Crystal & Space group & System & expt. & Method & Remark & Result \\
\hline
F$_6$InScTl$_2$ & Fm$\bar{3}$m & - & - & DFT (PBEsol) & - & theoretical smallest direct gap 2.205 eV \\
Al$_5$InN$_5$P & P3m1 & - & - & PET-OMAD-S (machine-learned potential) & - & volume 13 Å³/atom \\
CoMo$_2$RuTa$_4$ & R$\bar{3}$m & +1% biaxial strain in the (0001) plane & - & DFT (PBEsol) & - & volume 16 Å³/atom \\
Al$_2$AsP & Pmn2$_1$ & +1.6% biaxial strain in the (001) plane & - & SCAN & - & theoretical smallest direct gap 1.929 eV \\
gallium(III) nitride & - & +1.5% biaxial strain in the (0001) plane, other dimensions held & unstrained GaN (hexagonal, P63mc): electronic permittivity = 5.35 (298 K); unstrained GaN (wurtzite, P63mc): refractive index = 2.5 (298 K, near band gap energy) & DFT (PBEsol) & - & lowest optical phonon at the zone centre (negative if imaginary) 139.7 cm⁻¹; mean electronic relative permittivity 6.017; long-wavelength refractive index (mean over directions) 2.453 \\
O$_8$TiZr$_3$ & Amm2 & at 12 GPa & - & r2SCAN meta-GGA & - & lattice constant a 3.506 Å; lattice constant b 6.990 Å; lattice constant c 10.15 Å; density 6.002 g/cm³; mean distance to the nearest neighbour 2.005 Å; shortest distance from O to its first shell of neighbours 1.940 Å \\
Ir$_2$O$_8$RuW & Cmmm & - & - & r2SCAN meta-GGA & - & density of states within about 0.4 eV of the Fermi level 0.346 states/eV per atom \\
GeSb$_2$Se$_4$ & - & two-dimensional crystal & - & optB86b-vdW & doubtful & ionization energy 5.0 eV \\
O$_7$SiTiY$_2$ & Cm & - & - & MACE-MPA-0 (machine-learned potential) & - & energy of formation -3.4 eV/atom \\
ReSTe & R3m & - & - & DFT-LDA & - & density of states within about 0.2 eV of the Fermi level 0.775 states/eV per atom; mean Fermi velocity 3.053 10⁵ m/s \\
CsCl-type cesium auride & Pm$\bar{3}$m & +1.2% uniaxial strain along [001] & - & SevenNet-l3i5+D3(BJ) (machine-learned potential) & - & energy relative to the unstrained cell 0.317 meV/atom; uniaxial stress, positive in tension 0.223 GPa \\
indium(III) nitride & - & - & a = 3.533, c = 5.693 Å (hexagonal), density = 6810 kg/m³ (wurtzite, 300 K) & DFT (PBE) & - & lattice constant a 3.581 Å; lattice constant c 5.788 Å; density 6.657 g/cm³; mean distance to the nearest neighbour 2.183 Å \\
SiO2 & C2 & - & SiO2 (amorphous): electron mass = 0.5 m_e (film, tunnelling effective mass, thermally grown thin oxide, Fowler-Nordheim tunnelling) & GLLB-SC & - & mean electron mass 0.64 m_e \\
FeNi$_2$ & Cmmm & - & - & DFT (PBE) & - & density of states within about 0.4 eV of the Fermi level 0.898 states/eV per atom; spin polarisation near the Fermi level -59.40 %; largest spin moment on one atom 2.756 μB; energy relative to the I4/mmm order -17.89 meV/atom \\
BrINi & R3m & +3% biaxial strain in the (0001) plane, other dimensions held & - & PBE+D3(BJ) & - & theoretical band gap 0.5 eV \\
LiTaO3 & R-3c & - & - & DFT (PBE) & doubtful & mean electron mass 0.64 m_e \\
Hf3ZrO8 & Pmm2 & +1.6% biaxial strain in the (100) plane, other dimensions held & - & DFT (PBE) & - & theoretical smallest direct gap 4.425 eV \\
C$_5$Si$_3$Ti$_2$ & P3m1 & - & - & r2SCAN meta-GGA & - & hole mass (harmonic mean over directions) 1.565 m_e \\
Cd$_2$S$_3$Zn & I$\bar{4}$m2 & +1% uniaxial strain along [100] & - & Stillinger-Weber (force field) & - & volume 23 Å³/atom \\
C$_5$TaTi$_4$ & I4/mmm & - & - & WC & - & density of states within about 0.2 eV of the Fermi level 0.219 states/eV per atom \\
AsGa$_2$InSb$_2$ & P3m1 & - & - & r²SCAN+D3(BJ) & - & density of states within about 0.2 eV of the Fermi level 0.049 states/eV per atom \\
PbTi2ZrO6 & I-42m & - & - & DFT (PBE) & - & net moment 0.1 μB/atom \\
FeMnNi$_6$ & P4/mmm & +1% biaxial strain in the (100) plane & - & DFT (PBE) & - & density of states within about 0.2 eV of the Fermi level 0.706 states/eV per atom; spin polarisation near the Fermi level -43.00 %; largest spin moment on one atom 3.305 μB; energy relative to the unstrained cell 1.458 meV/atom \\
Cd$_2$F$_6$Mg & P$\bar{3}$m1 & - & - & WC & - & volume 12 Å³/atom \\
Co3Fe & Pm-3m & - & - & r2SCAN meta-GGA & - & net moment 2.0 μB/atom \\
reidite (zirconium orthosilicate) & - & -0.5% biaxial strain in the (001) plane & unstrained ZrSiO4 (I41/a): volume = 9.81 Å³/atom (diffraction) & SevenNet-0+D3(BJ) (machine-learned potential) & - & volume 10 Å³/atom \\
lithium osmate & R$\bar{3}$c & - & - & DFT (PBEsol) & - & volume 10 Å³/atom \\
IrPdSi$_2$ & P2$_1$/m & - & - & DFT (PBE) & - & mean distance from the Ir site to its 6 nearest neighbours 2.460 Å \\
CSe$_6$Sn$_2$ & C222 & at 3 GPa & - & PET-OMat-S+D3(BJ) (machine-learned potential) & - & volume 30 Å³/atom \\
Sb$_2$SeTe$_2$ & - & two-dimensional crystal, +0.75% uniaxial strain along a shortest lattice vector & - & WC & - & mean electron mass 0.10 m_e \\
MgO$_4$Zn$_3$ & Cm & +2.4% biaxial strain in the (100) plane & - & r2SCAN meta-GGA & - & volume 12 Å³/atom \\
thallium gallium telluride & - & two-dimensional crystal, +0.75% uniaxial strain in its plane, at right angles to a shortest lattice vector & - & HSE06@PBE & doubtful & electron affinity 3.8 eV \\